formula & symmetry & method & remark & result & expt. \\
\hline
tetragonal ThZnAsN & P4/nmm & HSE06+D3 & - & formation energy from the elements -1.30 eV atom⁻¹ & - \\
Tl PKA in GaSb (ε = −1%) & - & GGA-PBEsol & - & Frenkel energy 2.87 eV & - \\
rhombohedral thorium monochloride (ThCl) & R$\bar{3}$m & optB86b-vdW & - & ρ$_{calc}$ 7.30 g/cm^3; electronic DOS g(E$_F$) 0.54 per eV per atom & - \\
orthorhombic Tm$_2$AlSi$_2$ & Immm & r²SCAN & 4f moments left out & total magnetic moment per atom 0.00 μB per atom & - \\
Si: silicon with 2 O added, structure 0fd51a & - & our DFT code (PBEsol) & - & energy referenced to the starting point -0.69 eV & - \\
rhombohedral lutetium orthoaluminate (LuAlO$_3$) & R$\bar{3}$ & r²SCAN & - & ρ$_{calc}$ 7.60 g/cm^3; decomposition energy (negative if stable) 155 meV/atom & LuAlO3 (perovskite, Pnma): density 8.34 g/cm³ (single crystal) \\
strained Al$_{32}$Ga$_{16}$N$_{48}$:C with ε = −1% & - & VASP (PBEsol, Makov-Payne) & - & depth of the (+1/−1) charge-state transition level 0.280 eV; optical ionization energy E$_{opt}$ 1.76 eV & - \\
aluminum-doped 4H-SiC with a doping concentration of 10^17.8 cm⁻³, annealed at 1200 °C after growth at 2000 °C, an anion share of 0.1 and a hydrogen pressure of 10^−1 bar & - & VASP (PBEsol with hybrid band edges) & hydrogen from H2 or its compound with the anion, whichever gives it the lower chemical potential; in holes, at the solubility limit & log10 of the maximum achievable doping in cm⁻³ 16.82 & - \\
(001)-oriented ThCr2Si2-type SrPd$_2$Sb$_2$ surface & - & r2SCAN+rVV10 & - & work function Φ 2.70 eV & - \\
CaNiTeO6 & P312 & r2SCAN+U & - & formation energy from the elements -1.65 eV atom⁻¹ & - \\
(001)-oriented tetragonal RbIrSn$_4$ surface & I4/mcm & GGA-PBE & - & surface energy 0.23 J m⁻² & - \\
triclinic RbNbB$_2$O$_6$ & P$\bar{1}$ & r²SCAN & - & ρ$_{calc}$ 3.51 g/cm^3; decomposition energy (negative if stable) 43 meV/atom; crystal binding energy relative to isolated atoms 6.32 eV atom⁻¹ & - \\
tetragonal Sc$_2$Rh$_3$Si$_5$ & P4/mnc & r²SCAN & - & formation energy from the elements -0.90 eV atom⁻¹ & - \\
orthorhombic aluminium tetraoxycarbide (Al$_4$CO$_4$) & Cmc2$_1$ & r²SCAN & - & formation energy from the elements -2.47 eV atom⁻¹ & formation enthalpy -2303 kJ/mol, or -2.652 eV/atom (powder, 298.15 K, vapour pressure measurements) \\
CoSi2 on Si, type B, 1/3 B in plane 0, doped to 1.5 × 10²⁰ cm⁻³ & - & our DFT code (PBE) & - & work of separation W$_{sep}$ 2.88 J m⁻²; penetration of E$_F$ into the bands of the slab 0.00 eV; log10 of the n-type specific contact resistivity -8.30 Ω cm²; log10 of ρ$_c$ for the p-type contact -8.80 Ω cm² & - \\
monoclinic lanthanum disulphide & - & r²SCAN & - & calculated VBM–CBM gap 0.93 eV & - \\
tetragonal CsPb$_2$Br$_5$ & - & HSE & - & calculated VBM–CBM gap 3.87 eV & optical gap 3.4 eV (tetragonal layered, single crystal, UV-vis absorption) \\
tetragonal YFe$_2$B$_2$ & I4/mmm & r²SCAN & the magnetic order is undecided & total magnetic moment per atom 0.59 μB per atom & - \\
monoclinic CuNbF$_6$ & C2/m & r²SCAN & - & volume 14.8 Å^3/atom & - \\
spinel cadmium aluminum sulfide & - & HSE & - & calculated VBM–CBM gap 3.54 eV & CdAl2S4 (I-4): band gap 3.82 eV (single crystal, 295 K, transmittance and reflectance) \\
CN|Si1Ge1Si1|F at −2.1% strain with 17.8×10¹² electrons per cm² & - & our DFT code (LDA, charged gate) & - & gate bias (V$_G$) -2.01 V; capacitance equivalent thickness 1.69 nm & - \\
tetragonal yttrium oxide fluoride & - & HSE & - & calculated smallest valence-to-conduction band separation at the same k-point 6.89 eV & YOF (R-3m): band gap 7.2 eV (powder) \\
Cu3TaTe2Se2 & Cmm2 & HSE & - & calculated VBM–CBM gap 1.85 eV & - \\
monoclinic lithium metahafnate (Li$_2$HfO$_3$) & C2/c & HSE & - & total magnetic moment per atom 0.00 μB per atom & - \\